GW (G0W0@PBE) gives CdZn₃S₃Se (R3m, #160) a calculated energy band gap of 2.42 eV.
r2SCAN meta-GGA predicts that Mn₂Te₃ (R3̄c, #167) (biaxially strained by -0.8% in the (0001) plane) has a total magnetic moment per atom of 0.00 μ_B/atom.
PET-OMat-S+D3(BJ) (machine-learned potential) gives MgZnO₂ (Pmc2₁, #26) (-2% uniaxial strain parallel to [100]) a volume per atom of 11.9 A^3/atom.
DFT (PBE) gives Cu a volume per atom of 12.0 A^3/atom. As measured, it has a volume of 11.58 Å³/atom (diffraction).
DFT (PBE) gives Sr₂ZrTiO₆ (P4/mmm, #123) a volume per atom of 13.4 A^3/atom.
LDA+U gives rutile NiF₂ (P4₂/mnm, #136) a total magnetic moment per atom of 0.00 μ_B/atom.
HSE06 hybrid DFT gives an atomically thin sheet of Ga₂SeTe₂ (remark: doubtful: this k-mesh is coarse for a metal) a vacuum work function of 5.57 eV.
DFT (PBEsol) gives B1 KF (-1% uniaxial strain parallel to [001]) (remark: without LO-TO splitting) a highest-frequency Γ mode without LO–TO splitting of 200 cm^-1. In the lab, unstrained KF (Fm-3m) shows a highest zone-centre phonon of 185.8 cm⁻¹.
DFT (PBEsol) gives Ca2AsCl (P3m1) (+3% biaxial strain in the (0001) plane, other dimensions held) an E(ε) − E(0) of 12.26 meV per atom and an average in-plane stress (σ_xx + σ_yy)/2 (tensile > 0) of 2.231 GPa.
DFT (PBEsol) gives InBBi₂ (R3m, #160) (at the lattice parameters of InBSb₂) a DOS near E_F (about ±0.2 eV) of 0.281 states/eV per atom and an average electron speed at the Fermi level of 5.217 10⁵ m/s.
PET-OMat-S (machine-learned potential) predicts that Ni₃Sb (Pm3̄m, #221) (remark: without LO-TO splitting) has a highest-frequency Γ mode without LO–TO splitting of 243 cm^-1.
HSE06@PBE gives fluorite CdF₂ (biaxially strained by -3.6% in the (001) plane) a calculated energy band gap of 5.18 eV. Experimentally, unstrained CdF2 (Fm-3m) has a band gap of 7.8 eV (an indirect gap, at an unstated temperature).